Computed values

We ran r2SCAN+U on La15LuCu16O48 (lanthanum lutetium copper oxide) (space group R3) and found that its magnetic moment is 0.00 μB/atom.
We ran DFT-r2SCAN on Ra3Er2O5Br2 (space group I4/mmm) (remark: 4f moments left out) and found that its magnetic moment is 0.00 μB/atom.
When D022 NbPd3 is calculated with DFT (LDA), the magnetic moment is 0.00 μB/atom.
When AuGeTe (space group P-3m1) is calculated with r2SCAN+rVV10, the magnetic moment is 0.00 μB/atom.
When SrSnGeO5 (space group C2/c) is calculated with DFT-r2SCAN, the magnetic moment is 0.00 μB/atom.
When NaZn2O(BO3) (space group P21/c) is calculated with DFT-r2SCAN, the magnetic moment is 0.00 μB/atom.
When SrLa2O4 (strontium lanthanum oxide) (space group Fd-3m) is calculated with DFT-r2SCAN, the magnetic moment is 0.00 μB/atom.
We ran r2SCAN+D4 on Tm2Te5 (space group Cmcm) (remark: 4f moments left out) and found that its magnetic moment is 0.00 μB/atom.
We ran DFT-r2SCAN on PaCu2Ga2 (space group P4/nmm) and found that its magnetic moment is 0.00 μB/atom.
We ran r2SCAN+rVV10 on NbV3O10 (niobium vanadium oxide) (space group P-4m2) and found that its magnetic moment is 0.00 μB/atom.
We ran DFT-r2SCAN on CuCd3Zn12Se16 (space group I-43m) and found that its magnetic moment is 0.00 μB/atom.
When SrPdF4 (strontium palladium fluoride) (space group I4/mcm) is calculated with r2SCAN+rVV10, the magnetic moment is 0.00 μB/atom.
When Li24AgNb7O32 (lithium silver niobium oxide) (space group R3m) is calculated with DFT-r2SCAN, the magnetic moment is 0.00 μB/atom.
When ordered Ga0.25Al0.75N (space group Pm) is calculated with r2SCAN+rVV10, the magnetic moment is 0.00 μB/atom.
When Ag2ZnSnTe4 (silver zinc tin telluride) (space group I-4) is calculated with DFT-HSE06, the magnetic moment is 0.00 μB/atom.
We ran r2SCANh on scheelite-type BaMoO4 (space group I41/a) and found that its magnetic moment is 0.00 μB/atom.
We ran DFT-r2SCAN on double perovskite Sr2NdTaO6 (remark: 4f moments left out) and found that its magnetic moment is 0.00 μB/atom.
When La4MgMo2O12 (lanthanum magnesium molybdenum oxide) (space group R-3) is calculated with r2SCAN+U, the magnetic moment is 0.00 μB/atom.
When Ag6CdCl8 (silver cadmium chloride) (space group Fm-3m) is calculated with r2SCAN+rVV10, the magnetic moment is 0.00 μB/atom.
We ran HSEsol on Zn8GaSi7Sb16 (space group I-4) and found that its magnetic moment is 0.00 μB/atom.
When As3TeSe2 (space group P-3m1) is calculated with rev-vdW-DF2, the magnetic moment is 0.00 μB/atom.
Experiment gives GdNi4In (F-43m) a saturation moment per atom of 1.15 μB (powder, 2 K, SQUID magnetometry). We ran DFT-r2SCAN on GdNi4In (space group F-43m) (remark: the magnetic order is undecided) and found that its magnetic moment is 1.12 μB/atom.
When TbCrO3 (terbium chromium oxide) (space group Pnma) is calculated with DFT-HSE06 (remark: 4f moments left out), the magnetic moment is 0.00 μB/atom.
When intermetallic ScMnPt2 (space group Pmmm) is calculated with DFT-r2SCAN, the magnetic moment is 0.00 μB/atom.
When TlNiS (thallium nickel sulfide) (space group I41/a) is calculated with DFT (LDA), the magnetic moment is 0.00 μB/atom.
When monoclinic Li2CO3 is calculated with DFT-HSE06, the magnetic moment is 0.00 μB/atom.
We ran r2SCAN+U+rVV10 on ordered inverse spinel Li2FeCl4 and found that its magnetic moment is 0.00 μB/atom.
When La11YIn8Ga12O48 (space group F222) is calculated with r2SCANh, the magnetic moment is 0.00 μB/atom.
When tau-Ni21Sn2B6 is calculated with DFT-r2SCAN, the magnetic moment is 0.05 μB/atom.
When PbSnTeSe (space group R3m) is calculated with r2SCAN+rVV10, the magnetic moment is 0.00 μB/atom.
We ran r2SCAN+rVV10 on BaSbSe2F (space group P-1) and found that its magnetic moment is 0.00 μB/atom.
When Ba3Bi4 (space group Cmcm) is calculated with r2SCAN+rVV10, the magnetic moment is 0.00 μB/atom.